| Compound | Space group | System | Functional | Remark | Result | experiment |
|---|---|---|---|---|---|---|
| Ga$_3$AlN$_4$ | Pmm2, no. 25 | - | LAK | - | computed lowest direct band-gap energy E$_{dir}$ 3.109 eV | Ga3AlN4 (alloy, P63mc): band gap 3.95 eV (film, 106 nm, 300 K, spectroscopic ellipsometry) |
| ScRbTe$_2$ | R-3m, no. 166 | - | PET-OMat-S (machine-learned potential) | - | Hill shear modulus 17.56 GPa; E$_{VRH}$ 43.85 GPa; elastic constant C$_{11}$ 53.36 GPa; elastic constant C$_{12}$ 14.68 GPa; elastic constant C$_{13}$ 18.01 GPa; elastic constant C$_{33}$ 53.41 GPa | - |
| Ru$_2$La$_3$Ge$_3$ | C2/m, no. 12 | -1% isotropic strain within the (010) plane | PET-OMAD-S (machine-learned potential) | - | V/N 22.3 A^3/atom | - |
| Ga$_2$CaSSe$_3$ | P1, no. 1 | - | DFT-PBEsol | doubtful | directional harmonic mean hole mass ⟨1/m$_h$*⟩⁻¹ 1.221 m0 | - |
| AgF$_2$H | R-3m, no. 166 | - | hybrid DFT (HSE06) | - | computed lowest direct band-gap energy E$_{dir}$ 3.502 eV | - |
| FeGe$_2$C$_6$P$_6$ | P-31m, no. 162 | - | rVV10 | - | mass density 2.534 g/cm3; mean nearest-neighbour distance 1.783 angstrom; unit cell dimension a 7.313 angstrom; unit-cell edge length c 6.494 angstrom | - |
| CoMn$_2$Cr | Fm-3m, no. 225 | - | MEAM (force field) | - | V/N 11.8 A^3/atom | - |
| C2H8ClNOSi | P-1 | - | evGW0@PBEsol | - | computed band gap E$_g$ 8.39 eV | - |
| NiErO$_2$ | R-3m, no. 166 | - | PBEsol+DMFT | not the ground state | long-time d-shell moment in the paramagnet (maximum over sites) 1.023 Bohr magnetons; max. instantaneous d moment 1.157 Bohr magnetons | - |
| GaPd$_2$SrP | I4mm, no. 107 | - | TPSS | - | mean density of states in a window of roughly ±0.2 eV centred on E$_F$ 0.576 states/eV per atom | - |
| Pd$_2$Co$_3$Fe$_3$ | Fmmm, no. 69 | - | EAM (force field) | - | Hill shear modulus 51.50 GPa; E$_{VRH}$ 139.7 GPa; Hill-averaged Poisson ratio 0.356; longitudinal wave velocity of the polycrystalline aggregate 4.979 km/s; transverse wave speed c$_T$ in a polycrystalline solid 2.351 km/s; Θ$_D$ (elastic) 340.2 K | - |
| MgAl2SiO6 | P-3m1 | - | r²SCAN+D3(BJ) | - | ΔE$_f$ -2.96 eV/atom | - |
| Ga$_2$ZnTi | P4/mmm, no. 123 | - | DFT-PBEsol | - | V/N 14.6 A^3/atom | - |
| hexagonal NiSrO$_3$ | - | at 9 GPa | PBEsol+DMFT | - | long-time d-shell moment in the paramagnet (maximum over sites) 0.000 Bohr magnetons; max. instantaneous d moment 1.173 Bohr magnetons | - |
| Ni$_2$N | Pbcn, no. 60 | - | DFT-PBEsol | - | V/N 9.2 A^3/atom | - |
| CaAg2Si2 | I4/mmm | -2.4% biaxial strain in the (100) plane | DFT (r2SCAN) | - | mean density of states in a window of roughly ±0.2 eV centred on E$_F$ 0.262 states/eV per atom; E$_{strain}$ 12.92 meV per atom; ⟨σ$_∥$⟩ (tension positive) -4.710 GPa | - |
| Al$_2$Lu$_6$O | Fm-3m, no. 225 | - | DFT (r2SCAN) | - | ΔE$_f$ -0.86 eV/atom | - |
| Pt$_3$RuZr$_2$Si$_4$ | P-4m2, no. 115 | at 10 GPa | hybrid DFT (HSE06) | - | computed band gap E$_g$ 0.00 eV | - |
| AlB2-type TiB$_2$ | P6/mmm, no. 191 | - | rSCAN | - | mean density of states in a window of roughly ±0.2 eV centred on E$_F$ 0.131 states/eV per atom | - |
| GaB$_4$NP$_4$ | R3m, no. 160 | - | MS2 | doubtful: it includes the strain energy of another functional's geometry | ΔE$_f$ -0.14 eV/atom | - |
| PdSeBr | C2/m, no. 12 | keeping the PdSBr lattice | MS2 | - | effective mass of electrons 0.41 m0 | - |
| A15 V3Pt | Pm-3n | -2% uniaxial strain along [111] | MACE-MPA-0 (machine-learned potential) | - | V/N 13.8 A^3/atom | unstrained V3Pt (Pm-3n): volume 13.95 Å³/atom (diffraction) |
| Au$_4$PtSc$_5$ | P4/mmm, no. 123 | - | DFT-PBEsol | - | mean density of states in a window of roughly ±0.2 eV centred on E$_F$ 0.770 states/eV per atom | - |
| In$_3$Al$_3$Sb$_4$As$_2$ | P3m1, no. 156 | - | DFT-PBEsol | without LO-TO splitting | ω$_{max}$(Γ) 338 cm^-1 | - |